Calculated properties

PBEsol gives SrAl₂O₄ [Pnma] (at 2.5 GPa) a V/N of 10.0 Å³ per atom. In experiments on SrAl2O4 (P21) at ambient pressure, the volume is 13.71 Å³/atom (diffraction).
PET-OMat-S (machine-learned potential) predicts that TiSi₂ [P6₄22] has a formation energy per atom of -0.53 eV per atom. When TiSi2 (orthorhombic, Fddd) is measured, the formation enthalpy is -42.9 kcal/mol.
LDA predicts that Zr5CN4 [P-6m2] has a N(E) within ~0.2 eV of E_F of 0.647 states/eV per atom.
r²SCAN+D3(BJ)-ATM gives AgGaI₄ [I4̄] (at 3 GPa) a V/N of 33.5 Å³ per atom.
SCAN0 gives CsNa₂As [R3̄m] a calculated minimum direct band gap of 1.428 eV.
HSE06 predicts that PtZnIn₂ [P6₃/mmc] has a formation energy per atom of -0.34 eV per atom.
PBEsol gives ordered Cu₂Si₀.₅Ge₀.₅S₂Te [Cm] a V/N of 20.0 Å³ per atom.
PBEsol gives Rb2LiAlF6 [P-3m1] (-3% biaxial strain in the (11-20) plane) an energy relative to the unstrained structure of 5.946 meV per atom and a mean biaxial stress (tension positive) of -2.298 GPa.